DFT results

mBEEF predicts that tetragonal LuAgS$_2$ (space group I4$_1$md) (at 3 GPa) has a harmonic mean of the directional hole effective masses of 0.538 m_0.

LDA gives TiIr (space group P4/mmm) a mean atomic volume of 14.3 Å^3/atom. Experimentally, it has a volume of 14.74 Å³/atom (diffraction).

r2SCAN predicts that tetragonal MnV$_5$Cr$_2$ (space group I4/mmm) (same cell size and shape as TiV$_5$Cr$_2$) (remark: doubtful) has a theoretical electronic band gap of 0.00 eV.

PBEsol gives tetragonal La$_2$Pt$_5$Si$_2$ (space group P4/mmm) (same cell size and shape as Y$_2$Pt$_5$Si$_2$) a G$_{VRH}$ of 57.25 GPa, an E$_{Hill}$ of 157.8 GPa, a single-crystal elastic constant C11 of 273.3 GPa, a single-crystal elastic constant C12 of 167.6 GPa, a single-crystal elastic constant C13 of 191.9 GPa and a single-crystal elastic constant C33 of 307.4 GPa.

r2SCAN gives tetragonal Cu$_2$BiAlSe$_4$ (space group I-42m) a median of the energy distribution of optical transitions of 3.753 eV.

PBEsol gives cubic sodium orthoantimonate (Na$_3$SbO$_4$) (space group I-43m) a mean atomic volume of 13.5 Å^3/atom. When Na3SbO4 (P2/c) is measured, the volume is 12.21 Å³/atom (diffraction).

rev-vdW-DF2 predicts that trigonal V$_5$S$_4$Se$_6$ (space group P3m1) (ε = -3.6% along [1-100], all other strain components zero) has a density of electronic states g(E) within roughly 0.4 eV on either side of the Fermi level of 0.643 states/eV per atom, an E$_{strained}$ − E$_{unstrained}$ of 12.76 meV atom⁻¹ and a uniaxial normal stress (compression negative) of -6.279 GPa.

PBEsol+DMFT gives monoclinic WV$_2$S$_2$Se$_4$ (space group Cm) a theoretical electronic band gap of 0.00 eV.

MS-PBEl gives orthorhombic Cr$_4$Fe$_2$AlGa (space group Pmmn) a density of electronic states g(E) within roughly 0.4 eV on either side of the Fermi level of 0.715 states/eV per atom.

PBEsol gives rhombohedral BaSrPBr (space group R3m) a single-crystal elastic constant C33 of 43.94 GPa, a single-crystal elastic constant C44 of 18.82 GPa, a Voigt-Reuss-Hill Poisson ratio ν$_{VRH}$ of 0.259, a polycrystalline longitudinal sound velocity of 3.641 km/s, a transverse sound velocity v$_t$ of the polycrystalline aggregate of 2.076 km/s and a Θ$_D$ (elastic) of 213.2 K.

LDA gives Au2In2Sb (space group P-3m1) (+2% biaxial strain in the (0001) plane) a density of electronic states g(E) within roughly 0.2 eV on either side of the Fermi level of 0.415 states/eV per atom.

PBEsol gives Ir2Co7Ni (space group P3m1) (at 10 GPa) an a-axis length of 2.536 angstrom, a c-axis length of 19.73 angstrom, a ρ$_{calc}$ of 12.93 g/cm3, an average distance from each atom to its closest neighbor of 2.416 angstrom, a shortest bond length from Ir to its first coordination sphere of 2.536 angstrom and a distance from Ir to its farthest first-shell neighbor of 2.556 angstrom.

MS0 predicts that trigonal NbMoCdC (space group P-3m1) has a mean atomic volume of 15.0 Å^3/atom.

PET-OMat-S (machine-learned potential) predicts that SiGe (space group P-4m2) (+1.5% biaxial strain in the (100) plane, other dimensions held) has an E$_{strained}$ − E$_{unstrained}$ of 5.366 meV atom⁻¹ and an average of the two in-plane principal stresses (tension taken as positive) of 2.553 GPa.

PBEsol+D3(BJ) gives triclinic TeSeO$_4$ (space group P-1) (remark: doubtful) a harmonic mean of the directional hole effective masses of 2.046 m_0.

PBEsol predicts that monoclinic WAlO$_4$ (space group C2/m) (+1.2% isotropic strain within the (001) plane) (remark: doubtful) has a CBM effective mass of 3.63 m_0.